DFT results

[PET-MAD-S 1.6 (machine-learned potential)] ordered GaSb0.5As0.5 (P-4m2, No. 115), superlattice with 3/3 periodicity: mean atomic volume = 25.8 Å³ per atom
[SevenNet-l3i5 (machine-learned potential)] TiCrNi2Sb2 (R3m, No. 160): mean atomic volume = 17.4 Å³ per atom
[DFT-LDA] YOCl (P4/nmm, No. 129): mean atomic volume = 15.8 Å³ per atom; vs experimental value: volume = 16.75 Å³/atom (diffraction)
[DFT-LDA] AgInTe2 (I-42d, No. 122): mean atomic volume = 31.6 Å³ per atom; vs experimental value: volume = 33.02 Å³/atom (diffraction)
[rev-vdW-DF2] alpha-SnSe: mean atomic volume = 27.4 Å³ per atom; vs experimental value: SnSe (Fm-3m): volume = 27.27 Å³/atom (diffraction)
[GGA-PBEsol] ScAg2Al (Fm-3m): mean atomic volume = 17.2 Å³ per atom; vs experimental value: volume = 17.68 Å³/atom (diffraction)
[r²SCAN] CsLaHfZrO6 (Amm2, No. 38), superlattice with 2/2 periodicity: mean atomic volume = 14.5 Å³ per atom
[GGA-PBE] ZnCdHg4S2Te4 (P3m1), 1 + 1 superlattice: mean atomic volume = 32.0 Å³ per atom
[GGA-PBEsol] FeNiB2 (Pmc21): mean atomic volume = 7.7 Å³ per atom
[PET-OMat-S (machine-learned potential)] TaWN2 (P3m1): mean atomic volume = 12.6 Å³ per atom
[SevenNet-0 (machine-learned potential)] Ta3AsP2 (Imm2, No. 44): mean atomic volume = 16.6 Å³ per atom
[GGA-PBEsol] CrMo (Cmme), 2 + 2 superlattice: mean atomic volume = 13.4 Å³ per atom
[revPBE] TaNbC (P3m1, No. 156): mean atomic volume = 14.2 Å³ per atom
[SevenNet-l3i5 (machine-learned potential)] Cs2HgPbF6 (P4/mmm, No. 123), superlattice with 2/2 periodicity: mean atomic volume = 22.0 Å³ per atom
[PET-MAD-S 1.6 (machine-learned potential)] BiSb (P2/m, No. 10), superlattice with 3/3 periodicity: mean atomic volume = 34.3 Å³ per atom
[GFN1-xTB (tight binding)] ordered In0.5Ga0.5N (P3m1, No. 156): mean atomic volume = 15.0 Å³ per atom
[r²SCAN] InI (Cmcm, No. 63): mean atomic volume = 37.9 Å³ per atom; vs experimental value: volume = 37.35 Å³/atom (diffraction)
[GGA-PBE] ordered PbS0.5Te0.5 (Pm, No. 6): mean atomic volume = 33.2 Å³ per atom
[r2SCAN+rVV10] LiAuB2C2 (P-3m1, No. 164): mean atomic volume = 10.4 Å³ per atom
[Stillinger-Weber (force field)] HgZnSeS (R3m, No. 160), superlattice with 2/2 periodicity: mean atomic volume = 23.7 Å³ per atom
[GGA-PBEsol] V2CAs (P63/mmc): mean atomic volume = 11.6 Å³ per atom
[MACE-MPA-0 (machine-learned potential)] InGaPAs (Pmm2): mean atomic volume = 25.1 Å³ per atom
[PET-OMat-S (machine-learned potential)] Ni (Fm-3m): mean atomic volume = 10.8 Å³ per atom; vs experimental value: volume = 10.94 Å³/atom (diffraction)
[DFT-LDA] Ge2SSe (Pmc21): mean atomic volume = 20.5 Å³ per atom
[PET-OMat-S (machine-learned potential)] Ag2Cu2NiPdSn2 (Pm), 1 + 1 superlattice: mean atomic volume = 16.1 Å³ per atom
[GGA-PBEsol] ordered MnSb0.5As0.5 (P-6m2, No. 187), superlattice with 3/3 periodicity: mean atomic volume = 16.7 Å³ per atom
[PET-OMat-S (machine-learned potential)] CoIrAl2 (P4/mmm, No. 123): mean atomic volume = 12.8 Å³ per atom
[GGA-PBE] ordered Zr0.5Ti0.5N (P-3m1, No. 164), superlattice with 4/4 periodicity: mean atomic volume = 10.9 Å³ per atom
[rigid-ion Morse (force field)] MgZnSnSiO6 (R3), 2 + 2 superlattice: mean atomic volume = 9.9 Å³ per atom
[MACE-MPA-0 (machine-learned potential)] FePdNi2 (Pmm2): mean atomic volume = 12.4 Å³ per atom
[GGA-PBEsol] HfZr2MoC4 (Cm, No. 8): mean atomic volume = 12.5 Å³ per atom
[rigid-ion Morse (force field)] stishovite (SiO2): mean atomic volume = 8.4 Å³ per atom; vs experimental value: volume = 7.75 Å³/atom (diffraction)